| formula | space group | system | theory | remark | result | expt. |
|---|---|---|---|---|---|---|
| ordered ZnS₀.₂Se₀.₈ | No. 119 | - | DFT-LDA | doubtful: it includes the strain energy of another functional's geometry | formation enthalpy -0.69 eV/atom | - |
| MgSbO₂F | No. 11 | -2% uniaxial strain along [001] | r²SCAN+rVV10 | - | strain energy 1.604 meV per atom; uniaxial normal stress (compression negative) -1.952 GPa | - |
| wurtzite silicon carbide | - | +1.6% biaxial strain in the (11-20) plane | GFN1-xTB (tight binding) | - | calculated energy gap 2.59 eV | unstrained SiC (2H, P63mc): band gap 3.35 eV (indirect) |
| B₅P₃AsSb | No. 160 | +5.4% shear strain between [1-100] and [0001] | r2SCAN meta-GGA | - | lowest optical phonon frequency at Γ (imaginary shown as negative) 90.34 cm-1 | - |
| SrRu₂GeAs | No. 107 | +3% biaxial strain in the (001) plane | DFT (PBEsol) | - | mean density of states in a window of roughly ±0.2 eV centred on EF 0.470 states/eV per atom; strain energy 24.03 meV per atom; mean in-plane stress (negative in compression) 6.831 GPa | - |
| ordered In₀.₇₅Ga₀.₂₅P | No. 156 | - | HSE06 hybrid DFT | - | calculated smallest direct gap 1.311 eV | In0.75Ga0.25P (P63mc): band gap 1.6 eV (nanostructure, 10 K, photoluminescence assigned to band-to-band emission) |
| K2Ca2SbAs | P4mm | - | r2SCAN meta-GGA | - | CBM effective mass 0.28 mₑ | - |
| CsInSe2 | C2/c | - | PBEsol+D3(BJ) | - | formation enthalpy -0.88 eV/atom | - |
| Sr₂CaO₃ | No. 164 | +1% biaxial strain in the (0001) plane | rSCAN | - | strain energy 1.772 meV per atom; mean in-plane stress (negative in compression) 1.966 GPa | - |
| Zn2GeO4 | I-42m | on the lattice of Zn2SiO4 | HSE06+BSE | - | index of refraction at 589 nm (excitons included) 1.883 | unstrained Zn2GeO4 (hexagonal, R-3): refractive index 1.769 (at 589 nm, in the basal plane) |
| V₄AgAlC₂ | No. 187 | - | r2SCAN meta-GGA | - | average volume per atom 12.2 Å³ per atom | - |
| KLi₂CuO₂ | No. 139 | - | HSE06 hybrid DFT | - | calculated smallest direct gap 4.562 eV | - |
| CsK₂InCl₄ | No. 10 | on the lattice of RbK2InCl4 | r²SCAN+rVV10 | - | calculated energy gap 3.56 eV | - |
| CaCd5As4 | P-3m1 | - | DFT (PBEsol) | - | formation enthalpy -0.30 eV/atom | - |
| Mg₅GaSn | No. 123 | - | DFT (PBEsol) | - | formation enthalpy -0.13 eV/atom | - |
| LaPdAl₄Ge₂ | No. 166 | - | SevenNet-l3i5 (machine-learned potential) | - | B0 89 GPa | - |
| Ca₂ZnGa₃Al₄ | No. 115 | - | PET-OMAD-S (machine-learned potential) | - | lowest optical phonon frequency at Γ (imaginary shown as negative) 39.94 cm-1 | - |
| Au₄SiP | No. 166 | - | optB88-vdW | - | mean density of states in a window of roughly ±0.2 eV centred on EF 0.407 states/eV per atom | - |
| ordered MgSe₀.₅Te₀.₅ | No. 122 | +2.4% biaxial strain in the (001) plane, other dimensions held | PBE0-1/3+SOC | - | calculated smallest direct gap 3.956 eV | - |
| Si₂SO₃ | No. 5 | - | GAM | - | highest Gamma-point phonon wavenumber of the calculated cell 1047 cm-1; ΔE_mix vs. I-42d SiS₂ and I-42d SiO₂ 56.34 meV per atom | - |
| KSrRhH₆ | No. 216 | - | PET-OMAD-S (machine-learned potential) | - | formation enthalpy -0.53 eV/atom | - |
| CaIr2SiP | I4mm | - | HSE06 hybrid DFT | - | lowest optical phonon frequency at Γ (imaginary shown as negative) 110.0 cm-1 | - |
| InGa₂Al₃As₆ | No. 156 | - | DFT (PBEsol) | - | average volume per atom 23.6 Å³ per atom | - |
| ScAgS2 | P3m1 | - | DFT (PBEsol) | - | CBM effective mass 0.82 mₑ | - |